{"formula": "spinel Hf₃N₄", "xc": "PBEsol", "Hill-averaged Poisson ratio": 0.319, "aggregate compressional wave velocity V_P [km/s]": 5.786, "aggregate shear-wave velocity V_S [km/s]": 2.982, "Debye temperature Θ_D from the average sound velocity [K]": 423.3}
{"formula": "TaWN2", "sg": "P-6m2", "xc": "PBEsol", "volume [Å3/atom]": 10.4}
{"formula": "SrCd₂As₂", "sg": "P3̄m1", "xc": "PBEsol", "cell parameter a [Å]": 4.441, "unit-cell parameter c [Å]": 7.340, "theoretical density [g/cc]": 6.123, "avg. NN distance r_NN [Å]": 2.797, "min. Cd–1NN distance [Å]": 2.709, "maximum first-shell Cd–neighbour separation r_max [Å]": 2.815, "measured": "a = 4.46, c = 7.42 Å"}
{"formula": "Li2PtF6", "sg": "P42/mnm", "case": "+1% biaxial strain in the (001) plane", "xc": "PBEsol", "out-of-plane strain normal to (001) [%]": -0.586}
{"formula": "rocksalt EuS", "case": "+1.6% [111] uniaxial strain", "xc": "PET-OMat-S (machine-learned potential)", "strain energy E_s [meV per atom]": 1.368, "σ (uniaxial, tension positive) [GPa]": 1.109}
{"formula": "SnHfGe2", "sg": "P-4m2", "xc": "PET-OMat-S (machine-learned potential)", "minimum optical phonon frequency ω_min at the Γ point (imaginary modes negative) [1/cm]": 37.14}
{"formula": "MnFePt₆", "sg": "Fm3̄m", "xc": "r2SCAN", "spin polarization P close to the Fermi level [%]": -1.93, "isotropic shear modulus μ (Hill approximation) [GPa]": 90.38, "Young's modulus (Voigt–Reuss–Hill average) [GPa]": 240.4, "c11 [GPa]": 318.0, "c12 [GPa]": 194.9, "c44 [GPa]": 117.0}
{"formula": "Ga2TeSe", "case": "sheet, +1% biaxial strain in its plane", "xc": "HSE06", "calculated minimum direct energy gap [eV]": 2.082}
{"formula": "TaC", "sg": "R3m", "xc": "r2SCAN", "E_form [eV atom⁻¹]": -0.22, "measured": "TaC (Fm-3m): formation enthalpy = -35 kcal/mol (298 K)"}
{"formula": "Zr2CN", "sg": "R-3m", "xc": "LDA", "theoretical density [g/cc]": 7.146, "avg. NN distance r_NN [Å]": 2.294, "cell parameter a [Å]": 3.248, "unit-cell parameter c [Å]": 15.90, "Zr-site bond length averaged over the 6 nearest neighbours [Å]": 2.296}
{"formula": "Ruddlesden-Popper Sr₂SnO₄", "sg": "I4/mmm", "case": "(100) plane strained biaxially by -2%", "xc": "PET-OMAD-S (machine-learned potential)", "volume [Å3/atom]": 14.3}
{"formula": "Fe₃GaO₆", "sg": "R3", "case": "(0001) plane strained biaxially by +0.5%", "xc": "PBE", "cell parameter a [Å]": 5.072, "unit-cell parameter c [Å]": 13.76, "theoretical density [g/cc]": 5.415, "avg. NN distance r_NN [Å]": 1.942, "min. Fe–1NN distance [Å]": 1.930, "maximum first-shell Fe–neighbour separation r_max [Å]": 2.169}
{"formula": "ordered TaMoGe₁.₅Si₂.₅", "sg": "Amm2", "xc": "LDA (VWN)", "electronic DOS in a window of about ±0.4 eV centered on the Fermi energy [states/eV per atom]": 0.286}
{"formula": "TaNbO₅", "sg": "Pm", "case": "+1.5% [001] uniaxial strain", "xc": "PBE", "cell parameter a [Å]": 3.860, "b [Å]": 3.878, "unit-cell parameter c [Å]": 6.943, "theoretical density [g/cc]": 5.943, "avg. NN distance r_NN [Å]": 1.931, "min. Nb–1NN distance [Å]": 1.877}
{"formula": "AuGaNCl", "sg": "R3m", "xc": "rSCAN", "remark": "doubtful: it includes the strain energy of another functional's geometry", "E_form [eV atom⁻¹]": 0.01}
{"formula": "ordered Sn₀.₂₅Ge₀.₇₅", "sg": "P6̄m2", "case": "(0001) plane strained biaxially by +1%", "xc": "PET-MAD-S 1.6+D3(BJ) (machine-learned potential)", "volume [Å3/atom]": 26.1}
{"formula": "Ca₂Ni₆P₅", "sg": "I4/mmm", "xc": "PBE", "E_form [eV atom⁻¹]": -0.78}
{"formula": "TiRu₃Al₆", "sg": "Amm2", "case": "(010) plane strained biaxially by +2%", "xc": "r2SCAN", "cell parameter a [Å]": 4.441, "b [Å]": 4.296, "unit-cell parameter c [Å]": 15.16, "theoretical density [g/cc]": 5.889, "avg. NN distance r_NN [Å]": 2.567, "min. Ti–1NN distance [Å]": 2.657}
{"formula": "ordered PbS₀.₂₅Se₀.₅Te₀.₂₅", "sg": "R3m", "case": "(0001) plane strained biaxially by -0.5%", "xc": "LDA", "reciprocal of the direction-averaged inverse hole effective mass [m_e]": 0.115}
{"formula": "AuInSn", "sg": "F4̄3m", "xc": "PBEsol", "electronic DOS in a window of about ±0.2 eV centered on the Fermi energy [states/eV per atom]": 0.338, "mean carrier speed at the Fermi energy [10⁵ m/s]": 10.86, "isotropic shear modulus μ (Hill approximation) [GPa]": 16.92, "Young's modulus (Voigt–Reuss–Hill average) [GPa]": 47.20, "c11 [GPa]": 99.57, "c12 [GPa]": 62.75}
{"formula": "In₃Ag₅O₄", "sg": "C2/m", "xc": "PBE", "electronic DOS in a window of about ±0.4 eV centered on the Fermi energy [states/eV per atom]": 0.224}
{"formula": "CsPbIBr2", "sg": "P4/mmm", "xc": "SevenNet-l3i5 (machine-learned potential)", "volume [Å3/atom]": 46.1}
{"formula": "ordered Hf₀.₂₅Zr₀.₂₅Ti₀.₅Si", "sg": "Pm", "xc": "r2SCAN", "remark": "doubtful: it includes the strain energy of another functional's geometry", "E_form [eV atom⁻¹]": -0.83}
{"formula": "CuIn₂", "sg": "Fm3̄m", "xc": "PET-OMat-S (machine-learned potential)", "remark": "without LO-TO splitting", "highest optical phonon frequency at Γ [1/cm]": 139}